| crystal | symmetry | case | method | remark | result | measured |
|---|---|---|---|---|---|---|
| NaInTe2 | I4/mcm | - | DFT (PBE) | - | effective mass of electrons 0.21 m0 | - |
| Y₂InGaO₆ | P6̄m2, No. 187 | (0001) plane strained biaxially by +3%, remaining dimensions unchanged | HSE06@PBE | - | calculated E_g (direct) 3.911 eV | - |
| cubic PbTiO3 | Pm-3m | started as Pm-3m | DFT (PBEsol) | without LO-TO splitting | highest phonon wavenumber at q = 0 (without LO–TO splitting) 487 1/cm | PbTiO3 (tetragonal perovskite, P4mm): highest zone-centre phonon = 626.8 cm⁻¹ (ceramic, 300 K, unpolarised Raman) |
| Mg₃Zn₂Cd₃S₈ | Pm, No. 6 | - | DFT (PBE) | doubtful: it includes the strain energy of another functional's geometry | E_f -0.96 eV atom⁻¹ | - |
| AlB2-type yttrium diboride | - | (0001)-plane biaxial strain: +1.6% | PET-OMat-S (machine-learned potential) | - | strain energy 6.172 meV/atom; mean biaxial stress (tension positive) 4.931 GPa | - |
| GaYBN3 | P3m1 | - | MACE-MPA-0 (machine-learned potential) | - | lowest Γ-point phonon frequency excluding acoustic modes (imaginary reported as negative) -177.9 1/cm | - |
| Pd₅B | I4/mmm, No. 139 | - | DFT (r2SCAN) | doubtful: it includes the strain energy of another functional's geometry | E_f -0.08 eV atom⁻¹ | - |
| NaLiAsPN4 | I-4 | - | DFT (PBEsol) | - | G_Hill 69.72 GPa; aggregate Young's modulus Y (VRH) 173.0 GPa; C11 235.3 GPa; C12 40.07 GPa; C13 85.36 GPa | - |
| W₂TeO₉ | Cmmm, No. 65 | +3% [001]/[010] shear strain | DFT (PBE) | - | average nearest-neighbour interatomic distance 1.917 angstrom; min. W–1NN distance 1.915 angstrom; maximum distance from W to its first-shell neighbors 1.920 angstrom | - |
| Ag | Fm-3m | - | revPBE | - | bulk modulus B_0 78 GPa | bulk modulus = 100 GPa (fcc) |
| Ag₈S | Immm, No. 71 | initial space group Imm2 | MACE-MPA-0 (machine-learned potential) | - | volume per atom 20.1 Å3/atom | - |
| shandite-type Ni3Pb2Se2 | R-3m | +1.5% biaxial strain in the (10-10) plane | DFT (PBE) | - | volume per atom 20.1 Å3/atom | unstrained Ni3Pb2Se2 (R-3m): volume = 18.59 Å³/atom (diffraction) |
| InBPAs | P4̄m2, No. 115 | - | DFT (PBE) | - | volume per atom 19.4 Å3/atom | - |
| MgSnC2N4 | C2/m | - | HSE06@PBE | - | calculated energy band gap 1.05 eV | - |
| PtNiAl₂ | Pmn2₁, No. 31 | - | MACE-MPA-0 (machine-learned potential) | - | volume per atom 14.1 Å3/atom | - |
| quartz (silica) | P3₂21, No. 154 | - | DFT (PBEsol) | - | unit-cell parameter a 4.958 angstrom; c-axis lattice parameter 5.453 angstrom; ρ 2.578 g/cm^3; average nearest-neighbour interatomic distance 1.621 angstrom; min. O–1NN distance 1.621 angstrom; maximum distance from O to its first-shell neighbors 1.625 angstrom | a = 4.916, c = 5.408 Å (single crystal, 295 K, single-crystal X-ray diffraction), density = 2.655 g/cm³ (quartz, given as specific gravity) |